BaMgSbF (P4/nmm): theory against experiment

### Lattice constant c
| source | value | notes |
|---|---|---|
| r2SCAN meta-GGA | 9.831 Å | calculated |
| measured | 9.818 Å | LaOAgS-type (1111) tetragonal, 293 K, powder XRD |

### Lattice constant a
| source | value | notes |
|---|---|---|
| r2SCAN meta-GGA | 4.604 Å | calculated |
| measured | 4.573 Å | LaOAgS-type (1111) tetragonal, 293 K, powder XRD |